DFT results

trigonal AgYP2Se6 (P-31c), non-spin-polarized | DFT-r2SCAN | calculated bandgap 1.9 eV
CsSn2Br5 (I4/mcm) | DFT-HSE06 | calculated bandgap 3.1 eV [observed: optical gap 3.3 eV (powder, diffuse reflectance)]
rhombohedral AgF (R-3m) | DFT-r2SCAN | crystallographic density D_x 7.34 g/cc | E_coh 3.02 eV/atom | Fermi-level density of states 0.034 per eV per atom [observed: AgF (Fm-3m): cohesive energy 2.96 eV per atom (heats of formation); AgF (rock salt (B1), Fm-3m): density 7.076 g/cm³]
RbMnN2 (Fd-3m) | DFT-r2SCAN | E_f -0.3 eV/atom
tetragonal MoPtAl6 (P4/nmm) | DFT-r2SCAN | net magnetization 0.0 μ_B/atom
chalcopyrite NaPN2 (I-42d) | DFT-PBE | crystallographic density D_x 3.08 g/cc | energy above the convex hull of competing phases -163 meV/atom | E_coh 4.39 eV/atom
monoclinic Ac2MnPdO6 (C2/m) | r²SCAN+U | calculated smallest direct band-gap energy E_g,dir 0.80 eV
monoclinic MnBr2 (C2/m) | r²SCAN+U+rVV10 | crystallographic density D_x 4.47 g/cc | energy above the convex hull of competing phases 25 meV/atom [observed: MnBr2 (P-3m1): density 4.4 g/cm³]
chalcopyrite AgGaS2 | DFT-r2SCAN | V/N 22 Å^3/atom [observed: volume 21.30 Å³/atom (diffraction)]
monoclinic LuTaO4 (P21) | DFT-PBEsol | V/N 11 Å^3/atom [observed: LuTaO4 (P2/c): volume 11.92 Å³/atom (diffraction)]
orthorhombic YFeN2 (Pnma) | DFT-r2SCAN | V/N 12 Å^3/atom
Gd3Bi3O8Cl2 (P4mm) | DFT-PBE | net magnetization 0.4 μ_B/atom